Calculated properties

We ran BLYP on cubic W1 Zr3 (space group Pm-3n, #223) and found that its V/N is 21.5 Å^3/atom.
When SrAl2O4 (space group P21/m) is calculated with r2SCAN, the V/N is 11.1 Å^3/atom. As measured, SrAl2O4 (P21) has a volume of 13.71 Å³/atom (diffraction).